Calculated properties

HfGeO4 (space group Cmmm), in the TiGeO4 lattice
functional: LDA
calculated electronic band gap: 1.81 eV

ordered Sn0.25Ge0.25Si0.5O2 (space group Imm2)
functional: PBE
V/N: 9.7 Å³ per atom

TiAu3Al8 (space group C222)
functional: PBEsol
calculated electronic band gap: 0.00 eV

MoCoSi (space group P-62m)
functional: MACE-MPA-0 (machine-learned potential)
lowest Γ-point phonon frequency excluding acoustic modes (imaginary reported as negative): 107.6 cm-1

ordered Hf0.5Zr0.5SiO4 (space group I-4m2), under biaxial strain of +3% in the (001) plane
functional: mBJ
calculated electronic band gap: 5.74 eV

LiRh2As (space group Fm-3m), under an applied pressure of 12 GPa
functional: r2SCAN
lowest Γ-point phonon frequency excluding acoustic modes (imaginary reported as negative): 189.7 cm-1

Cd2ZnTe3 (space group I-4m2)
functional: Stillinger-Weber (force field)
K_0: 46 GPa

TaPtS4 (space group P2/m), at 0.5 GPa
functional: PBE+D3(BJ)
DOS within ~0.2 eV of E_F: 0.560 states/eV per atom

Sr3Nb2SnO9 (space group P-3m1)
functional: PBEsol
DOS within ~0.4 eV of E_F: 0.272 states/eV per atom

niggliite (PtSn), -3% [11-20] uniaxial strain
functional: optB88-vdW
V/N: 21.4 Å³ per atom
measured: unstrained PtSn (P63/mmc): volume 19.78 Å³/atom (diffraction)

TaNbO5 (space group C2/m)
functional: PBEsol
V/N: 13.8 Å³ per atom

ordered AlAs0.5Sb0.5 (space group P3m1)
functional: WC
V/N: 25.9 Å³ per atom

Sc2AlGa3N6 (space group P2/m)
functional: HSE06
calculated electronic band gap: 1.80 eV

Fe3O5 (space group Amm2), +3% shear strain between [010] and [100]
functional: PBE
average nearest-neighbor distance: 1.882 Å
shortest O nearest-neighbour distance: 1.822 Å
maximum first-shell bond length around oxygen: 2.115 Å

HfV4C3 (space group P63/mmc)
functional: BLYP
DOS within ~0.4 eV of E_F: 0.728 states/eV per atom

Ba3Sn2 (space group P43212), +0.5% [001] uniaxial strain
functional: r2SCAN
lattice constant a: 6.657 Å
cell parameter along the c axis: 18.15 Å
mass density: 5.362 g cm⁻³
average nearest-neighbor distance: 3.336 Å
shortest Ba nearest-neighbour distance: 3.533 Å
maximum first-shell bond length around barium: 4.658 Å